| Crystal | Space group | Case | experiment | Theory | Calculated minimum direct energy gap [eV] |
|---|---|---|---|---|---|
| MoSeTe | Pmma | two-dimensional structure, layer number N = 1 | - | HSE06@PBE | 1.757 |
| ordered Sr0.2Ca0.8S | R-3m | - | - | PBEsol | 2.900 |
| diamond-cubic Ge | Fd-3m | (001) surface, 8.6 Å film, hydrogen-capped | - | r2SCAN | 1.611 |
| Li2Bi2Se3S | Imm2 | - | - | LDA | 0.590 |
| ordered CdS0.5Se0.5 | P3m1 | (11-20) surface, 4.3-Å-thick slab | - | PBEsol | 2.336 |
| wurtzite GaP | - | - | GaP (wurtzite, P63mc): band gap = 2.13 eV (nanostructure, 4 K) | optB88-vdW | 1.397 |
| ordered Mg0.25Cd0.75O | Amm2 | - | - | HSE06 | 1.707 |
| Mg2SnBr6 | C2/m | - | - | HSE06@PBE | 3.888 |